{"compound": "orthorhombic Y2S2Se", "space_group": "Immm", "method": "DFT-HSE06", "volume [Å3/atom]": 27.5}
{"compound": "tetragonal zirconium niobium germanide ZrNbGe", "space_group": "I4/mmm", "method": "DFT-r2SCAN", "volume [Å3/atom]": 18.6}
{"compound": "trigonal hafnium tungstate (HfW2O8)", "space_group": "P-3m1", "system": "under biaxial strain of -2% in the (0001) plane", "method": "rev-vdW-DF2", "volume [Å3/atom]": 16.4}
{"compound": "monoclinic Sn3Ge7Si2", "space_group": "Cm", "method": "DFT-PBEsol", "volume [Å3/atom]": 24.9}
{"compound": "tetragonal lanthanum rhodium iron phosphide La2Rh4FeP3", "space_group": "P-4m2", "method": "HSE03", "volume [Å3/atom]": 16.8}
{"compound": "monoclinic ruthenium dioxide (RuO2)", "space_group": "C2/m", "method": "GFN1-xTB (tight binding)", "volume [Å3/atom]": 11.2, "experiment": "RuO2 (P42/mnm): volume 10.46 Å³/atom (diffraction)"}
{"compound": "tetragonal K2LiAg3V2O8", "space_group": "P-4", "system": "under biaxial strain of +1% in the (001) plane", "method": "PET-OMat-S+D3(BJ) (machine-learned potential)", "volume [Å3/atom]": 14.7}
{"compound": "post-perovskite alumina", "method": "DFT-r2SCAN", "volume [Å3/atom]": 8.1, "experiment": "Al2O3 (R-3c): volume 8.53 Å³/atom (diffraction)"}